Mo2CrPdN in P4/mmm by GGA-PBEsol => cell volume per atom 12.6 A^3/atom
Ni5GaP in P4/mmm, #123, biaxial ε∥ = +2%, (100) plane by r²SCAN => cell volume per atom 11.5 A^3/atom
Au5In in P2/m, #10 by WC => cell volume per atom 17.7 A^3/atom
Zr2TiCo3Cu6 in Fmmm, #69, biaxial ε∥ = -1.6%, (001) plane by EAM (force field) (remark: doubtful: it relaxed to a cell whose proportions differ from the given one's by over 8%) => cell volume per atom 13.1 A^3/atom
KAgC2N2 in R-3m, #166, -1% uniaxial strain parallel to [1-100] by GGA-PBEsol => cell volume per atom 23.3 A^3/atom [measured: unstrained KAgC2N2 (P-31c): volume 23.02 Å³/atom (diffraction)]
Nb5C4N in R-3m, #166 by GGA-PBEsol => cell volume per atom 10.9 A^3/atom
Zn2Cd2SSeTe2 in Amm2, -2.4% biaxial strain in the (001) plane by Stillinger-Weber (force field) => cell volume per atom 26.6 A^3/atom
VPtGa in Cmcm, #63, -3% uniaxial strain parallel to [010] by GGA-PBEsol => cell volume per atom 14.1 A^3/atom
BaScCuTe2Se in Cmc2_1, #36 by r²SCAN => cell volume per atom 28.2 A^3/atom
In6Al2N3As5 in R3m by PET-OMat-S (machine-learned potential) => cell volume per atom 22.5 A^3/atom
SiC in P3m1, #156 by r²SCAN => cell volume per atom 10.3 A^3/atom [measured: SiC (R3m): volume 10.35 Å³/atom (diffraction)]
Ta5C3As2 in R-3m by HSE12s => cell volume per atom 13.3 A^3/atom
ordered Sn1.5Si1.5C4 in R3m, #160, at a pressure of 1.5 GPa by GGA-PBEsol => cell volume per atom 12.0 A^3/atom
Bi2Te3-type In2Te3, at a pressure of 2 GPa by rVV10 => cell volume per atom 30.7 A^3/atom [measured: In2Te3 (F-43m) at ambient pressure: volume 35.18 Å³/atom (diffraction)]
Li2BaSnO4 in I-42m, #121 by MACE-MPA-0 (machine-learned potential) => cell volume per atom 14.5 A^3/atom
Y3Co3In in Cmcm, #63 by MACE-MPA-0 (machine-learned potential) => cell volume per atom 20.2 A^3/atom